First-principles data

When a film, in (001) orientation, of manganese(II) sulfide (roughly 12 angstroms thick) is calculated with RPBE (remark: not the ground state), the magnetization M is 2.11 μ_B/atom. When the Sr2TiSnO6 (100) surface (space group I4/m) (t_film = 8.4 Å) is calculated with DFT-PBEsol, the EA is 3.77 eV. We ran SCAN on a 2D form of WSSe (space group R3m) (1L nanosheet) (remark: doubtful) and found that its EA is 4.08 eV. We ran Vashishta (force field) on wurtzite indium(III) phosphide (space group P63mc) and found that its average volume per atom is 25.8 Å^3/atom. Measurements on InP (F-43m) find a volume of 25.03 Å³/atom (diffraction). When Mg2Zn2STe3 (space group Pmm2) is calculated with DFT (LDA), the highest Γ-point phonon frequency of the simulation cell is 349.6 cm^-1. When 1T-tantalum diselenide (ε_biaxial = -3%, strain plane (0001)) is calculated with DFT (LDA), the D(E) averaged from about 0.4 eV below to about 0.4 eV above E_F is 0.435 states/eV per atom. When PdCoSi4 (space group P4/mmm) is calculated with DFT-PBE, the D(E) averaged from about 0.4 eV below to about 0.4 eV above E_F is 0.225 states/eV per atom. We ran vdW-DF-C09 on the (100) surface of Ni2MnGa (space group I4/mmm) (7.5 Å film) and found that its vacuum work function is 4.35 eV. When a neutral vacancy on the zinc sublattice in Cu2ZnPbS4 (space group I-4) (supercell size: 32 atoms) is calculated with DFT (LDA), the D(E) averaged from about 0.4 eV below to about 0.4 eV above E_F is 0.387 states/eV per atom. When the wurtzite cadmium(II) oxide (10-10) surface (space group P63mc) (t_film = 15.5 Å) is calculated with DFT-r2SCAN, the EA is 5.31 eV. When the C38-type manganese aluminum germanide (100) surface (t_film = 7.7 Å) is calculated with DFT-PBEsol, the E_surf is 1.64 J m-2. When the (11-20) surface of GeSiC2 (space group R3m) (6.3 Å film) is calculated with AM05, the vacuum work function is 4.64 eV. When neutral antisite germanium on the tin sublattice in SnSi3CGe3 (space group P3m1) (supercell size: 32 atoms) is calculated with DFT-PBEsol, the mean outward displacement of first-shell atoms from the defect site is -0.123 angstrom and the largest displacement of a host atom is 0.148 angstrom. When Mo4FeCoB4 (space group P4/m) is calculated with DFT (LDA), the D(E) averaged from about 0.4 eV below to about 0.4 eV above E_F is 0.651 states/eV per atom, the spin polarization near the Fermi level is -7.72 % and the maximum atom-resolved spin moment is 2.016 Bohr magnetons. When beta-lanthanum is calculated with MACE-MPA-0 (machine-learned potential), the longitudinal wave velocity of the polycrystalline aggregate is 2.688 km s⁻¹, the v_t (polycrystal) is 1.628 km s⁻¹ and the Debye temperature derived from elastic moduli is 161.0 K. Experiment gives it a Debye temperature of 142 K (β, calorimetric, low-temperature limit). Experiment gives La (P63/mmc) a longitudinal speed of sound of 2.69 km/s. Experiment gives La (α, P63/mmc) a transverse speed of sound of 1540 m/s. When the MgSnO2 (010) surface (space group P21/m) (t_film = 5.3 Å) is calculated with DFT-PBEsol, the EA is 3.06 eV. We ran LAK on a substitutional bismuth impurity at the germanium site in ordered Ge0.125Si0.875 (space group P3m1) (1 of 4 replaced) (remark: doubtful: it includes the strain energy of another functional's geometry) and found that its substitution energy is 2.32 eV. When the NaCl-type scandium monosulfide (001) surface (t_film = 12.9 Å) is calculated with DFT (LDA) (remark: doubtful: it includes the strain energy of another functional's geometry), the E_surf is 0.74 J m-2. When a sheet of Ga8Se7S (space group Cm) (2 layers) is calculated with DFT (LDA) (remark: doubtful), the E_vac − E_VBM is 5.74 eV. We ran DFT-PBE on the La2ScAlO6 (11-20) surface (space group R-3) (t_film = 8.3 Å) (remark: doubtful: it includes the strain energy of another functional's geometry) and found that its E_surf is 1.15 J m-2. When a 2D form of indium monosulfide is calculated with DFT-HSE06, the EA is 4.18 eV. We ran RPBE on the Ga2AlSb3 (010) surface (space group Imm2) (t_film = 13.0 Å) and found that its EA is 3.73 eV. We ran DFT-r2SCAN on Li9BiSb2 (space group Immm) and found that its mean Sb–neighbor distance (8 nearest neighbors) is 2.842 angstrom. When the wurtzite aluminium phosphide (10-10) surface (space group P63mc) (t_film = 6.7 Å) is calculated with DFT-PBEsol, the E_surf is 0.89 J m-2. We ran vdW-DF-cx on a 2D form of CdCl2-type cobalt(II) chloride (2-layer slab) and found that its magnetization M is 1.00 μ_B/atom. When HfZrSi2O8 (space group I-4m2) is calculated with DFT-r2SCAN (remark: doubtful: it includes the strain energy of another functional's geometry), the heat of formation is -3.49 eV per atom. We ran PET-OMat-S (machine-learned potential) on the ordered WGe0.5Si1.5 (010) surface (space group Amm2) (t_film = 4.6 Å) and found that its E_surf is 1.86 J m-2. When K8SeS3 (space group Pm-3m) is calculated with DFT-PBE, the heat of formation is -1.07 eV per atom. We ran DFT-PBEsol on the ordered Si0.5Ge0.25Sn0.25 (11-20) surface (space group R3m) (8.2 Å film with H-terminated surfaces) and found that its film thickness t between the outermost non-hydrogen atom centers is 6.306 angstrom and its minimum pair distance r_min (H atoms omitted) is 2.343 angstrom. We ran DFT-PBE on FeMo (space group Pm-3m) and found that its D(E) averaged from about 0.4 eV below to about 0.4 eV above E_F is 1.031 states/eV per atom, its spin polarization near the Fermi level is 34.05 %, its maximum atom-resolved spin moment is 2.074 Bohr magnetons and its enthalpy of mixing ΔH_mix with respect to pure Im-3m molybdenum and Im-3m iron is 174.7 meV per atom. When neutral hydrogen at an interstitial site in Cu2InAlO4 (space group C2/m) ((001) biaxial strain ε = -0.5% (indexed on the ordered crystal's axes), 32 atoms per cell) is calculated with DFT-PBEsol, the total spin magnetic moment of the cell is 0.986 Bohr magnetons and the maximum atom-resolved spin moment is 0.181 Bohr magnetons. We ran PET-OMat-S (machine-learned potential) on Pb6C4SnGe (space group C2) and found that its heat of formation is 1.17 eV per atom.